Computed values

* Co3 Pt1 Ru1 Si10 (#44): MACE-MPA-0 (machine-learned potential) Hill shear modulus 29.50 GPa, E_VRH 83.53 GPa, Poisson's ratio (Voigt–Reuss–Hill average) 0.416, polycrystalline longitudinal sound velocity 5.867 km s⁻¹, polycrystalline transverse sound velocity 2.227 km s⁻¹, Debye temperature from elastic constants 311.9 K
* Cu1 Ni1 Y1 (#74): MACE-MPA-0 (machine-learned potential) Hill shear modulus 32.76 GPa, E_VRH 88.14 GPa, Poisson's ratio (Voigt–Reuss–Hill average) 0.345, polycrystalline longitudinal sound velocity 4.389 km s⁻¹, polycrystalline transverse sound velocity 2.133 km s⁻¹, Debye temperature from elastic constants 281.8 K
* Be1 S4 Sr1 (#14): PET-MAD-S 1.6 (machine-learned potential) (remark: doubtful: it relaxed to a cell whose proportions differ from the given one's by over 8%) Hill shear modulus 17.93 GPa, E_VRH 45.41 GPa, Poisson's ratio (Voigt–Reuss–Hill average) 0.266, polycrystalline longitudinal sound velocity 4.373 km s⁻¹, polycrystalline transverse sound velocity 2.469 km s⁻¹, Debye temperature from elastic constants 295.6 K
* cubic BaSnO3 (#221): MACE-MPA-0 (machine-learned potential) Hill shear modulus 83.01 GPa, E_VRH 206.1 GPa, stiffness matrix element C11 246.6 GPa, stiffness matrix element C12 76.01 GPa, stiffness matrix element C44 81.51 GPa, Poisson's ratio (Voigt–Reuss–Hill average) 0.241; vs expt.: shear modulus = 99.9 GPa (cubic, ceramic), Young's modulus = 244 GPa (powder, ultrasonic pulse-echo), Poisson's ratio = 0.22 (cubic, ceramic, 298 K, about 95% dense, derived from measured E and G)
* S5 Se1 Sn3 (#156): PET-OMAD-S+D3(BJ) (machine-learned potential) Hill shear modulus 25.13 GPa, E_VRH 63.32 GPa, stiffness matrix element C11 126.3 GPa, stiffness matrix element C12 39.67 GPa, stiffness matrix element C13 23.92 GPa, stiffness matrix element C33 39.05 GPa
* In3As2Sb (P3m1): r2SCAN meta-GGA Hill shear modulus 25.74 GPa, E_VRH 66.16 GPa, stiffness matrix element C11 90.06 GPa, stiffness matrix element C12 34.18 GPa, stiffness matrix element C13 28.61 GPa, stiffness matrix element C33 99.27 GPa
* ordered Sc0.75Al0.25N (#156), at the lattice parameters of In3AlN4: MACE-MPA-0 (machine-learned potential) Hill shear modulus 47.51 GPa, E_VRH 121.8 GPa, stiffness matrix element C11 175.3 GPa, stiffness matrix element C12 66.89 GPa, stiffness matrix element C13 60.96 GPa, stiffness matrix element C33 121.9 GPa
* rock-salt ScN (Fm-3m): CHGNet 0.3.0 (machine-learned potential) Hill shear modulus 66.87 GPa, E_VRH 177.5 GPa, stiffness matrix element C11 240.6 GPa, stiffness matrix element C12 136.7 GPa, stiffness matrix element C44 79.16 GPa, Poisson's ratio (Voigt–Reuss–Hill average) 0.327
* Co2 Pd1 Si6 (#164): PET-OMat-S (machine-learned potential) Hill shear modulus 46.07 GPa, E_VRH 124.6 GPa, stiffness matrix element C11 206.9 GPa, stiffness matrix element C12 109.1 GPa, stiffness matrix element C13 113.7 GPa, stiffness matrix element C33 179.7 GPa
* Al1 Ga2 P3 (#119): GFN1-xTB (tight binding) Hill shear modulus 38.57 GPa, E_VRH 97.60 GPa, stiffness matrix element C11 127.5 GPa, stiffness matrix element C12 28.93 GPa, stiffness matrix element C13 51.73 GPa, stiffness matrix element C33 103.9 GPa
* Cs1 Li1 Mo1 O4 (#216): AM05 Hill shear modulus 8.81 GPa, E_VRH 24.45 GPa, stiffness matrix element C11 40.22 GPa, stiffness matrix element C12 33.99 GPa, stiffness matrix element C44 17.11 GPa
* beta-MgPd3: EAM (force field) Hill shear modulus 29.68 GPa, E_VRH 82.73 GPa, stiffness matrix element C11 148.0 GPa, stiffness matrix element C12 120.6 GPa, stiffness matrix element C44 49.42 GPa
* Ga3AlAs2Sb2 (Cm): DFT (PBEsol) Hill shear modulus 35.24 GPa, E_VRH 88.31 GPa, Poisson's ratio (Voigt–Reuss–Hill average) 0.253, empirical-model Hv 5.322 GPa, polycrystalline longitudinal sound velocity 4.570 km s⁻¹
* Mo1 Ta1 W2 (#47): PET-MAD-S 1.6 (machine-learned potential) Hill shear modulus 97.73 GPa, E_VRH 252.7 GPa, Poisson's ratio (Voigt–Reuss–Hill average) 0.293, polycrystalline longitudinal sound velocity 4.511 km s⁻¹, polycrystalline transverse sound velocity 2.442 km s⁻¹, Debye temperature from elastic constants 319.8 K
* ordered Mg0.375Hg0.625O (#6): MACE-MPA-0 (machine-learned potential) Hill shear modulus 19.11 GPa, E_VRH 53.39 GPa, Poisson's ratio (Voigt–Reuss–Hill average) 0.397, polycrystalline longitudinal sound velocity 3.758 km s⁻¹, polycrystalline transverse sound velocity 1.555 km s⁻¹, Debye temperature from elastic constants 208.7 K
* Al2 Ga1 P3 (#156): GFN1-xTB (tight binding) Hill shear modulus 36.90 GPa, E_VRH 93.46 GPa, stiffness matrix element C11 123.1 GPa, stiffness matrix element C12 42.74 GPa, stiffness matrix element C13 34.79 GPa, stiffness matrix element C33 129.6 GPa
* cubic spinel ZnIn2O4: DFT (PBE) Hill shear modulus 57.75 GPa, E_VRH 151.6 GPa, stiffness matrix element C11 194.6 GPa, stiffness matrix element C12 104.8 GPa, stiffness matrix element C44 68.36 GPa
* ordered Zr0.5Hf0.5N (#59): PET-OMat-S (machine-learned potential) Hill shear modulus 142.9 GPa, E_VRH 357.2 GPa, Poisson's ratio (Voigt–Reuss–Hill average) 0.249, polycrystalline longitudinal sound velocity 6.431 km s⁻¹, polycrystalline transverse sound velocity 3.716 km s⁻¹, Debye temperature from elastic constants 537.3 K
* α-CsPbI3: DFT (PBEsol) Hill shear modulus 7.43 GPa, E_VRH 19.50 GPa, stiffness matrix element C11 43.52 GPa, stiffness matrix element C12 4.35 GPa, stiffness matrix element C44 3.35 GPa
* Ga2 Ge1 Mg1 N4 (#82): PET-MAD-S 1.6 (machine-learned potential) Hill shear modulus 104.7 GPa, E_VRH 261.9 GPa, stiffness matrix element C11 253.6 GPa, stiffness matrix element C12 135.8 GPa, stiffness matrix element C13 134.1 GPa, stiffness matrix element C33 261.2 GPa
* ordered Sc0.6In0.4N (#139): MACE-MPA-0 (machine-learned potential) Hill shear modulus 111.8 GPa, E_VRH 275.2 GPa, stiffness matrix element C11 348.9 GPa, stiffness matrix element C12 65.66 GPa, stiffness matrix element C13 111.7 GPa, stiffness matrix element C33 261.7 GPa
* AgCuHg (Imma): MACE-MPA-0 (machine-learned potential) Hill shear modulus 18.13 GPa, E_VRH 49.97 GPa
* In1 N3 Sc2 (#164): DFT (PBEsol) Hill shear modulus 125.2 GPa, E_VRH 311.4 GPa, stiffness matrix element C11 402.4 GPa, stiffness matrix element C12 112.0 GPa, stiffness matrix element C13 101.7 GPa
* Ba3 O9 Sn2 Zr1 (#123): rigid-ion Morse (force field) Hill shear modulus 97.13 GPa, E_VRH 243.1 GPa, stiffness matrix element C11 306.7 GPa, stiffness matrix element C12 91.29 GPa, stiffness matrix element C13 92.74 GPa, stiffness matrix element C33 298.1 GPa